{"formula": "TiGeSb", "sg": "P4/nmm", "xc": "a learned potential, harmonic, on a structure that the potential relaxed and DFT didn't", "MLIP-predicted lowest ω_opt(Γ) (< 0 if imaginary) [cm⁻¹]": 102, "highest Γ-point phonon frequency without LO-TO splitting (machine-learning potential) [cm⁻¹]": 270, "lowest vibrational wavenumber among modes that double the unit cell (machine-learned force field, negative when imaginary) [cm⁻¹]": 66, "wavenumber of the largest imaginary mode from a machine-learned force field (written as negative, 0 if absent) [cm⁻¹]": 0, "maximum phonon frequency (machine-learning potential) [cm⁻¹]": 273, "average vibrational frequency calculated with a machine-learned force field [cm⁻¹]": 174}
{"formula": "ZnBeCl4 (zinc beryllium chloride)", "sg": "I-4, no. 82", "xc": "r2SCAN meta-GGA", "computed min. direct gap [eV]": 5.61}
{"formula": "ZnKPS4", "sg": "I-4, no. 82", "xc": "r2SCAN+rVV10", "pressure derivative of the average refractive index (dn/dP) [10⁻³ per GPa]": 22.75, "largest stress-optical coefficient [per TPa]": 20.39, "maximum M_2 (longitudinal acoustic mode) [10⁻¹⁵ s³/kg]": 19.98, "Brillouin figure (n⁷p²/ρv)_max [10⁻⁹ m² s/kg]": 681}
{"formula": "Lu3Nb2C5", "sg": "R-3m", "xc": "a learned potential, quasi-harmonic to first order, on a structure that the potential relaxed and DFT didn't", "thermal expansion coefficient along the c axis at 300 K from a machine-learned potential [10⁻⁶/K]": 7.6}
{"formula": "V2O5 (vanadium oxide)", "sg": "Pnma, no. 62", "measured": "V2O5 (Pmmn): formation enthalpy -1551 kJ/mol (powder, 298 K, standard enthalpy quoted from the CRC Handbook)", "xc": "r2SCAN+rVV10", "enthalpy of formation [eV per atom]": -2.48}
{"formula": "ZnGeP2S6", "sg": "R3, no. 146", "xc": "r2SCAN+D4", "ε(0)": 13.5}
{"formula": "κ-Ga2O3", "xc": "r2SCAN, for one domain at 0 K", "abs(d_33) [pC/N]": 4.6}
{"formula": "InGa2N3", "sg": "Cmc21", "xc": "a calculation of effective masses (r2SCAN on HSE06's structure, without spin-orbit coupling)", "minimum eigenvalue of the hole effective-mass tensor [m0]": 1.42, "effective hole mass m_h* along the direction of largest mass [m0]": 1.77, "vertical energy spacing from the valence band edge to the next band below [eV]": 0.00, "minimum CB to CB+1 separation ΔE_min around the CBM [eV]": 2.60, "closest approach in energy of the top valence band to the next lower band around the VBM [eV]": 0.00, "average effective mass of the heavier carrier (r2SCAN) [m0]": 1.52}
{"formula": "Li4FeAs2", "sg": "Pma2", "xc": "HSE06 hybrid DFT", "largest atom-resolved magnetic moment [Bohr magnetons]": 3.38, "μ_0M [T]": 0.00}
{"formula": "MgRhH (magnesium rhodium hydride)", "sg": "I4/mmm, no. 139", "xc": "r2SCAN meta-GGA", "volumetric mass density [g/cm3]": 6.46, "cohesive energy (E_coh) [eV per atom]": 3.63, "electronic DOS g(E_F) [per eV per atom]": 0.212}
{"formula": "Pd3Al2 intermetallic", "sg": "I4/mmm, no. 139", "xc": "PBEsol with the coupling to phonons", "electronic heat capacity coefficient γ_el [mJ/(mol K²)]": 4.71}
{"formula": "Na2S (sodium sulfide)", "sg": "P4/nmm, no. 129", "measured": "Na2S (Fm-3m): volume 23.39 Å³/atom (diffraction)", "xc": "r2SCAN meta-GGA", "cell volume per atom [A^3/atom]": 21.7}
{"formula": "CsBrF4", "sg": "Immm, no. 71", "xc": "r2SCAN meta-GGA", "high-frequency dielectric constant": 2.45, "frequency of the softest optical mode at the Brillouin-zone center [cm⁻¹]": 41, "maximum zone-center phonon frequency with LO-TO splitting [cm⁻¹]": 567}
{"formula": "Sc2YSe3Cl3", "sg": "P2/c, no. 13", "xc": "r2SCAN+rVV10", "cell volume per atom [A^3/atom]": 25.8}
{"formula": "Li2BaCaBi2 intermetallic", "sg": "P-3m1, no. 164", "xc": "r2SCAN+rVV10", "computed energy band gap [eV]": 0.53}
{"formula": "NaSbO2", "sg": "P21, no. 4", "xc": "r2SCAN meta-GGA", "volumetric mass density [g/cm3]": 4.65, "decomposition energy (negative if stable) [meV atom⁻¹]": 32}
{"formula": "CdZrB2O6", "sg": "R32, no. 155", "xc": "r2SCAN+rVV10", "enthalpy of formation [eV per atom]": -2.69}
{"formula": "calcite-type InBO3", "measured": "volume 10.36 Å³/atom (296 K, diffraction)", "xc": "HSE06 hybrid DFT", "cell volume per atom [A^3/atom]": 10.5}
{"formula": "cubic double perovskite AlSr2SbO6", "xc": "the Bethe-Salpeter equation (on r2SCAN's bands)", "BSE binding energy of the lowest singlet exciton [eV]": 0.325, "exciton singlet–triplet splitting [meV]": 62.1}
{"formula": "rutile SnO2", "sg": "P42/mnm", "measured": "electronic permittivity 4.1 (approximate value)", "xc": "r2SCAN+rVV10 with independent particles and HSE06's gap", "high-frequency dielectric constant ε_∞ in the independent-particle approximation": 3.74, "Abbe number": 32.2, "spread of the absorption onset energy E_onset between polarisations [eV]": 0.67, "theoretical maximum solar cell efficiency for a film 500 nm thick [%]": 0.5, "optical absorption coefficient α at 589 nm [per μm]": 0.00}
{"formula": "K2IrH6 (potassium iridium hydride)", "sg": "Fm-3m, no. 225", "xc": "r2SCAN meta-GGA", "remark": "the magnetic order is undecided", "largest atom-resolved magnetic moment [Bohr magnetons]": 0.42, "μ_0M [T]": 0.09, "energy by which FM order is favored over the best competing order [meV per magnetic atom]": 0.0}
{"formula": "MoRuBe2 intermetallic", "sg": "Fm-3m, no. 225", "xc": "DFT (PBE)", "volumetric mass density [g/cm3]": 7.85, "decomposition energy (negative if stable) [meV atom⁻¹]": 280, "cohesive energy (E_coh) [eV per atom]": 5.10, "electronic DOS g(E_F) [per eV per atom]": 1.07}
{"formula": "zincblende AgI", "measured": "formation enthalpy -14.91 kcal/mol, or -0.3233 eV/atom (zinc blende (γ))", "xc": "r2SCAN+rVV10", "enthalpy of formation [eV per atom]": -0.25}
{"formula": "Li3UF6 (lithium uranium fluoride)", "sg": "P4mm, no. 99", "xc": "r2SCAN+U", "cell volume per atom [A^3/atom]": 12.0}